AgCd₂GaS₄ (space group Pmn2₁), Al-on-Ga substitution, 1 out of 4 | HSE06 | lattice constant a 8.200 Å | lattice parameter b 6.942 Å | lattice parameter c 6.638 Å | avg. dopant–NN distance (4 neighbors) 2.263 Å | change in average atomic volume -0.221 %
CGe₅Si₂ (space group Cm) | r²SCAN | lattice constant a 12.52 Å | lattice parameter b 3.780 Å | lattice parameter c 6.569 Å
B₂LaOs₂ (space group Fddd), Ga-on-B substitution, 1 out of 12 | r²SCAN | lattice constant a 6.618 Å | lattice parameter b 9.265 Å | lattice parameter c 10.33 Å | avg. dopant–NN distance (4 neighbors) 2.390 Å | change in average atomic volume 2.929 %
Ba₃Ge₂Si₂ (space group Immm), As-on-Si substitution, 1 out of 10 | r²SCAN | lattice constant a 4.241 Å | lattice parameter b 5.090 Å | lattice parameter c 19.27 Å | avg. dopant–NN distance (3 neighbors) 2.676 Å | change in average atomic volume 1.072 %
Mg2CdZn2O5 (space group I-4m2), Y substituting for Mg, 1 in 10 | r²SCAN | lattice constant a 3.318 Å | lattice parameter c 23.38 Å | avg. dopant–NN distance (4 neighbors) 2.144 Å | change in average atomic volume 2.124 %
ScSe₂Y (space group R3m) | r²SCAN | lattice constant a 3.877 Å | lattice parameter c 20.55 Å | ρ 5.433 g cm⁻³ | ⟨dNN⟩ 2.750 Å | minimum interatomic distance 2.668 Å
AlSb₂Ti₅ (space group I4/mcm) | r²SCAN | lattice constant a 10.46 Å | lattice parameter c 5.210 Å | ρ 5.944 g cm⁻³ | ⟨dNN⟩ 2.709 Å | minimum interatomic distance 2.605 Å; vs experiment: a = 10.689, c = 5.367 Å (tetragonal)
Th2N2Se (space group P-3m1), Sb substituting for Se, 1 in 6 | r²SCAN | lattice constant a 4.044 Å | lattice parameter c 7.305 Å | avg. dopant–NN distance (12 neighbors) 3.450 Å | change in average atomic volume 1.725 %
beta′-MoO₃, In-on-Mo substitution (site 1 of 2), 1 out of 8 | PBEsol | lattice constant a 7.700 Å | lattice parameter b 7.677 Å | lattice parameter c 11.00 Å | avg. dopant–NN distance (6 neighbors) 2.107 Å | change in average atomic volume 5.966 %
Hg₃S₃Se₅Zn₅ (space group P3m1), Ga-on-Hg substitution (next to 4 S), 1 out of 9 | r²SCAN | lattice constant a 4.055 Å | lattice parameter c 26.77 Å | avg. dopant–NN distance (4 neighbors) 2.307 Å | change in average atomic volume -0.254 %
AlFe₂Ge (space group Pm3̄m), As-on-Ge substitution (site 1 of 2), 1 out of 8 | r²SCAN | lattice constant a 5.676 Å | avg. dopant–NN distance (8 neighbors) 2.382 Å | change in average atomic volume 0.090 %
ordered Sc₀.₇₅Ga₀.₂₅N (space group C2/m), Si-on-Ga substitution, 1 out of 4 | r²SCAN | lattice constant a 10.32 Å | lattice parameter b 3.104 Å | lattice parameter c 5.461 Å | avg. dopant–NN distance (6 neighbors) 2.068 Å | change in average atomic volume -1.109 %
F₆HfV (space group Fm3̄m), Cl-on-F substitution, dopant: Cl, 4.17% | HSE06 | lattice constant a 8.132 Å | avg. dopant–NN distance (2 neighbors) 2.422 Å | change in average atomic volume -1.004 %
Bi₂O₆W (space group P4₂/mnm) | r²SCAN | lattice constant a 5.037 Å | lattice parameter c 10.34 Å
AgCuIn₄ (space group Fmmm), Ni-on-Cu substitution, 1 out of 4 | r²SCAN | lattice constant a 9.438 Å | lattice parameter b 9.419 Å | lattice parameter c 11.34 Å | avg. dopant–NN distance (10 neighbors) 2.788 Å | change in average atomic volume -0.844 %
AgBaBi (space group P6₃/mmc) | PBEsol | lattice constant a 4.921 Å | lattice parameter c 9.122 Å | ρ 7.883 g cm⁻³ | ⟨dNN⟩ 3.109 Å | minimum interatomic distance 2.841 Å; vs experiment: a = 4.942, c = 9.125 Å (293 K, diffraction)
CoCu (space group R3m), Au-on-Cu substitution (site 4 of 4), dopant: Au, 25% | PBEsol | lattice constant a 2.563 Å | lattice parameter c 50.01 Å | avg. dopant–NN distance (12 neighbors) 2.667 Å | change in average atomic volume 9.138 %
CsS₂Sc (space group R3̄m) | r²SCAN | lattice constant a 3.879 Å | lattice parameter c 23.89 Å
CoIrO₆Sr₃ (space group R3̄c) | r²SCAN | lattice constant a 9.618 Å | lattice parameter c 11.01 Å; vs experiment: a = 9.598, c = 11.138 Å (4 K, neutron powder diffraction)
W4Ir4MnCo7 (space group Cm), close pair | r²SCAN (remark: doubtful) | lattice constant a 10.44 Å | lattice parameter b 8.493 Å | lattice parameter c 9.224 Å | shortest Mn···Mn pair distance d_min 2.555 Å
ordered ZnSe₀.₅Te₀.₅ (space group Pmm2), Cl-on-Se substitution (site 2 of 2), 1 out of 6 | r²SCAN | lattice constant a 4.217 Å | lattice parameter b 12.54 Å | lattice parameter c 5.923 Å | avg. dopant–NN distance (4 neighbors) 2.648 Å | change in average atomic volume 2.143 %
CInNb₂ MAX phase (space group P6₃/mmc) | PBEsol | lattice constant a 3.164 Å | lattice parameter c 14.31 Å; vs experiment: a = 3.172, c = 14.37 Å (powder)
CaCu₃Ir₄O₁₂ (space group Im3̄) | r²SCAN | lattice constant a 7.445 Å; vs experiment: a = 7.474 Å
PtS₈Sn₂Ti (space group P3̄m1) | r2SCAN+D3(BJ) | lattice constant a 3.572 Å | lattice parameter c 22.81 Å
InRh₄Se₈ (space group I4̄m2), Cl-on-Se substitution (4-fold site), 1 out of 16 | r²SCAN | lattice constant a 7.511 Å | lattice parameter c 10.63 Å | avg. dopant–NN distance (4 neighbors) 2.648 Å | change in average atomic volume 0.678 %
In4Ga2PAs5 (space group Pmm2), Si substituting for As (site 3 of 5), 1 in 10 | r²SCAN | lattice constant a 4.141 Å | lattice parameter b 4.148 Å | lattice parameter c 18.13 Å | avg. dopant–NN distance (4 neighbors) 2.582 Å | change in average atomic volume -0.308 %
FePt3 (space group P63/mmc) | r²SCAN | lattice constant a 5.524 Å | lattice parameter c 4.458 Å
AgBaZn₂ (space group R3m) | r²SCAN | lattice constant a 4.512 Å | lattice parameter c 17.44 Å
Ti2C (space group I41/amd) | r²SCAN | lattice constant a 6.106 Å | lattice parameter c 8.618 Å
ordered In₀.₈Ga₀.₂N (space group I4̄), Si-on-N substitution (next to 4 In), 1 out of 15 | r²SCAN | lattice constant a 7.862 Å | lattice parameter c 4.937 Å | avg. dopant–NN distance (4 neighbors) 2.471 Å | change in average atomic volume 4.129 %
2Ha-Se₂Ta, Sb-on-Se substitution, 1 out of 16 | r2SCAN+D3(BJ) | lattice constant a 3.439 Å | lattice parameter c 13.15 Å | avg. dopant–NN distance (3 neighbors) 2.865 Å | change in average atomic volume 0.844 %
Cu₃O₈V₂ (space group P1̄), Zr-on-vanadium substitution, 1 out of 4 | HSE06 | lattice constant a 5.251 Å | lattice parameter b 5.485 Å | lattice parameter c 6.565 Å | avg. dopant–NN distance (4 neighbors) 1.980 Å | change in average atomic volume -0.819 %